LDA+U predicts that FeNa2O3 [Cmc2_1, orthorhombic] has a magnetic moment of 0.00 μB per atom.
DFT-PBEsol gives Ni3Pt3Fe2 [P4mm, tetragonal] ((001)-plane biaxial strain: -1%) a density of states within about 0.2 eV of the Fermi level of 0.929 states/eV per atom, a spin polarisation near the Fermi level of -55.04 %, a largest spin moment on one atom of 3.011 μB, an energy relative to the unstrained cell of 2.443 meV/atom and a mean in-plane stress, positive in tension of -2.987 GPa.
PBE+D3(BJ) gives Ga2S2Se [P-3m1, trigonal] a density of 4.173 g/cm³, a mean distance to the nearest neighbour of 2.318 Å, a lattice constant a of 3.680 Å, a lattice constant c of 9.585 Å and a mean distance from the Ga site to its 4 nearest neighbours of 2.338 Å.
PBE+D3(BJ) gives moncheite (platinum ditelluride) a volume of 24.0 Å³ per atom. When it is measured, the volume is 24.43 Å³/atom (diffraction).
rev-vdW-DF2 gives TiMnSe2Br2 [Pmm2, orthorhombic] a density of 4.908 g/cm³, a mean distance to the nearest neighbour of 2.564 Å, a lattice constant a of 3.618 Å, a lattice constant b of 5.164 Å, a lattice constant c of 7.615 Å and a mean distance from the Se site to its first shell of neighbours of 2.576 Å.
RPBE gives VIn2CS [P-6m2, hexagonal] a magnetic moment of 0.14 μB per atom.
DFT (LDA) gives GeHfO4 [F-43m, cubic] a lowest optical phonon at the zone centre (negative if imaginary) of 21.47 cm⁻¹, a mean electronic relative permittivity of 2.320, a long-wavelength refractive index (mean over directions) of 1.523 and a birefringence (extraordinary less ordinary index) of 0.000.
SevenNet-0 (machine-learned potential) gives Pb3V10Si3 [P-62m, hexagonal] (remark: without LO-TO splitting) a highest zone-center phonon of 413 cm⁻¹.
PBE+U predicts that V2HgP4O14 [P-1, triclinic] has a magnetic moment of 0.19 μB per atom.
DFT-PBEsol gives a nanosheet of ZrNbS2Te2 (strained +2.4% along both in-plane axes) a work function of 4.80 eV.
PET-OMat-S (machine-learned potential) gives cubic STO (ε_[001] = -1%, uniaxial) a lowest optical phonon at the zone centre (negative if imaginary) of -141.3 cm⁻¹.
DFT-r2SCAN predicts that a sheet of HfZrS4 (+3.6% uniaxial strain along a shortest lattice vector) has an electron affinity of 5.17 eV.
PET-OMat-S (machine-learned potential) predicts that Ge3Sb4 [P63/m] has an elastic constant C44 of 12.29 GPa.
DFT-PBE predicts that MoOS [P4/nmm] has a volume of 15.5 Å³ per atom.
SevenNet-l3i5 (machine-learned potential) predicts that Pb2SbTaS6 [C2/m, monoclinic] has a formation energy of -0.52 eV per atom.
r2SCAN+rVV10 predicts that AlInN2 [P3m1, trigonal] has a theoretical smallest direct gap of 1.047 eV. Measurements on Al0.5In0.5N (alloy, wurtzite, P63mc) find an optical gap of 2.56 eV (film, sputtered on sapphire, degenerate n-type 10^20-10^21 cm-3, Burstein-Moss shifted).
DFT-PBEsol predicts that Ga2GeSiO7 [Cm, monoclinic] has a volume of 11.0 Å³ per atom.
Stillinger-Weber (force field) predicts that Zn2SSe [P3m1, trigonal] ((0001)-plane biaxial strain: -3%) has a volume of 20.7 Å³ per atom.
SevenNet-0 (machine-learned potential) gives Ga2In3Sb2As3 [R3m, rhombohedral] a lowest optical phonon at the zone centre (negative if imaginary) of 27.78 cm⁻¹.
PET-MAD-S 1.6 (machine-learned potential) gives TaMoAs3 [C2/m, monoclinic] a lowest optical phonon at the zone centre (negative if imaginary) of 85.45 cm⁻¹.
EAM (force field) gives Pd3Fe2 [I4/mmm, tetragonal] (remark: doubtful: it relaxed to a cell whose proportions differ from the given one's by over 8%; without LO-TO splitting) a highest zone-center phonon of 233 cm⁻¹.
DFT-r2SCAN predicts that AgCa [Cmcm, orthorhombic] (+1% biaxial strain parallel to (001), zero out-of-plane strain) has a density of states within about 0.2 eV of the Fermi level of 0.564 states/eV per atom, a mean Fermi velocity of 5.843 10⁵ m/s, an energy relative to the unstrained cell of 1.187 meV/atom and a mean in-plane stress, positive in tension of 0.782 GPa.
DFT-r2SCAN predicts that B2 AlIr has a mean Fermi velocity of 5.002 10⁵ m/s, a shear modulus (Hill average) of 105.2 GPa, a Young's modulus (Hill average) of 276.7 GPa, an elastic constant C11 of 340.5 GPa, an elastic constant C12 of 203.9 GPa and an elastic constant C44 of 140.5 GPa.
HSEsol predicts that barium iron tantalate (Ba2FeTaO6) [P4/mmm, tetragonal] (remark: not the ground state) has a largest spin moment on one atom of 4.225 μB.